Simulation summary

* monoclinic Al2SSe2 in Cc, #9: GGA-PBEsol (remark: doubtful) directionally averaged hole effective mass (harmonic mean) 0.750 m_0
* wurtzite H4NF, at a pressure of 6 GPa: GGA-PBEsol (remark: without LO-TO splitting) top zone-centre optical mode 3150 cm-1 [experiment: H4NF (P63mc) at ambient pressure: highest zone-centre phonon 2876 cm⁻¹ (powder, Raman spectroscopy)]
* tetragonal ordered GaAs0.25P0.25Sb0.5 in I-4, #82, uniaxial strain ε = +0.5% along [100]: GGA-PBEsol strain energy Es 0.138 meV/atom, uniaxial stress σ (positive in tension) 0.361 GPa
* rhombohedral PdCo3Si4 in R3, #146: PET-OMAD-S (machine-learned potential) (remark: without LO-TO splitting) top zone-centre optical mode 412 cm-1
* Ga2PSb in R3m: HSE computed bandgap 0.2 eV
* SrPd2SiP in I4mm: DFT-LDA computed bandgap 0.0 eV
* Na2AgAuSe2 in P-6m2, on the lattice of Na2AgAuTe2: r²SCAN density of states N(E) averaged over approximately EF ± 0.2 eV 0.045 states/eV per atom
* rhombohedral AsGa2Al2N5 in R3m, #160: HSE mean atomic volume 12 A^3/atom
* rhombohedral InCu2Sn4 in R-3m, #166: HSE12 mean atomic volume 23 A^3/atom
* Ag2Al2STeSe2 in C2: r²SCAN electron band mass 0.17 m_0
* 15R-zinc sulfide in R3m, #160, biaxially strained by +4.5% in the (0001) plane: r²SCAN (remark: doubtful: a label or description may not fit the structure that was computed) average lattice thermal conductivity at 300 K 15.13 W m-1 K-1, κ_lat ⊥ c at 300 K 15.11 W m-1 K-1, lattice thermal conductivity κL along c at 300 K 15.18 W m-1 K-1, κl,avg (300 K, no isotope scattering) 15.67 W m-1 K-1 [experiment: unstrained ZnS (F-43m): thermal conductivity 27 W/(m K) (300 K); unstrained ZnS (cubic, F-43m): thermal conductivity 26.6 W/(m K) (single crystal, 298 K); unstrained ZnS (wurtzite, P63mc): thermal conductivity 27 W/(m K) (in the basal plane)]
* trigonal BaMnZnF6 in P312, #149: GGA-PBEsol shear modulus (VRH average) 19.49 GPa, Young's modulus (Voigt–Reuss–Hill average) 52.97 GPa, C11 92.22 GPa, C12 56.62 GPa, C13 49.22 GPa, C33 73.79 GPa
* NiAs-type IrSn in P63/mmc, at 1.5 GPa: PET-OMat-S (machine-learned potential) mean atomic volume 20 A^3/atom [experiment: IrSn (P63/mmc) at ambient pressure: volume 19.05 Å³/atom (diffraction)]
* monoclinic RbAsCl4 in C2, #5: r²SCAN ⟨ε∞⟩ 2.794, direction-averaged n(0) 1.672
* monoclinic Mg2TiTaN4 in P2/m, #10: GGA-PBEsol mean atomic volume 10 A^3/atom
* monoclinic ordered AgInTe0.5Se1.5 in C2, #5: OFR2 formation energy from the elements -0.4 eV/atom